Calculations on CdPtSr in #62 with r²SCAN yield a volume of 24 Å^3/atom. In the lab, it shows a volume of 24.41 Å³/atom (298 K, diffraction).

Calculations on CsI3Rb in #8 with r2SCAN+rVV10 yield a volume of 51 Å^3/atom.

Calculations on MoF3 in R-3c with HSE yield a volume of 16 Å^3/atom. When MoF3 (R-3c) is measured, the volume is 14.10 Å³/atom (diffraction).

With r²SCAN, we obtain for Ag2Sb2Sr in #139 a volume of 26 Å^3/atom.

With r²SCAN, we obtain for CdNa2S4Sn in #121 a volume of 27 Å^3/atom.

With r2SCAN+rVV10, we obtain for HS2Y2 in #194 a volume of 18 Å^3/atom.

With r2SCAN+rVV10, we obtain for BiCaI in #11 a volume of 32 Å^3/atom.

With GGA-PBEsol, we obtain for NbAs in P42mc a volume of 17 Å^3/atom. Experimentally, NbAs (I41md) has a volume of 17.39 Å³/atom (diffraction).

Calculations on B2 CoGa in Pm-3m with r²SCAN yield a volume of 12 Å^3/atom. As measured, CoGa (Pm-3m) has a volume of 11.92 Å³/atom (diffraction).

With r2SCAN+rVV10, we obtain for KNbO6SrTi in #216 a volume of 12 Å^3/atom.

Calculations on HgInMg in #44 with r²SCAN yield a volume of 23 Å^3/atom.

With r²SCAN, we obtain for Li5AlSe in P4/mmm a volume of 18 Å^3/atom.

Calculations on Sr6GaGe in Pmm2 with r²SCAN yield a volume of 44 Å^3/atom.

With r2SCAN+rVV10, we obtain for Cs2F2H2Sr in #55 a volume of 24 Å^3/atom.

Calculations on MoS2 in P63/mmc with DFT-LDA yield a volume of 17 Å^3/atom. Experimentally, it has a volume of 17.73 Å³/atom (diffraction).

With r²SCAN, we obtain for PdCuZn in Cmcm a volume of 13 Å^3/atom.

Calculations on YMgRh4 in F-43m with r²SCAN yield a volume of 17 Å^3/atom.

With GGA-PBEsol, we obtain for TiGeO4 in P21212 a volume of 10 Å^3/atom.

Calculations on LuTe in #194 with r²SCAN yield a volume of 28 Å^3/atom. As measured, LuTe (Fm-3m) has a volume of 26.48 Å³/atom (diffraction).

With r²SCAN, we obtain for YMgZn2 in Fm-3m a volume of 20 Å^3/atom.

With HSE, we obtain for NaScTi2O6 in Pmn21 a volume of 10 Å^3/atom.

Calculations on AgIn2S3Br in Imm2 with r²SCAN yield a volume of 24 Å^3/atom.

Calculations on AlCScTi2 in #123 with r2SCAN+rVV10 yield a volume of 16 Å^3/atom.

With r²SCAN, we obtain for K2LiO4V in #11 a volume of 15 Å^3/atom. Experimentally, K2LiO4V (C2/m) has a volume of 15.24 Å³/atom (diffraction).

Calculations on PdO2 in P-3m1 with r2SCAN+rVV10 yield a volume of 11 Å^3/atom.

Calculations on C2HgN2 in #122 with r2SCAN+rVV10 yield a volume of 20 Å^3/atom. When it is measured, the volume is 20.64 Å³/atom (diffraction).

With r2SCAN+rVV10, we obtain for LiSc4Se5 in #87 a volume of 20 Å^3/atom.

Calculations on Cs4O8Th3 in #12 with r²SCAN yield a volume of 23 Å^3/atom.

Calculations on Ag3Sn in P63/mmc with r²SCAN yield a volume of 19 Å^3/atom. In the lab, Ag3Sn (Pmmn) shows a volume of 18.49 Å³/atom (diffraction).

With r²SCAN, we obtain for PtAlSe in P21/c a volume of 19 Å^3/atom.

Calculations on B2Cd2O5 in #2 with r2SCAN+rVV10 yield a volume of 12 Å^3/atom. Measurements on it find a volume of 11.68 Å³/atom (293 K, diffraction).

Calculations on SrB6O10 in Cm with r2SCAN+rVV10 yield a volume of 14 Å^3/atom.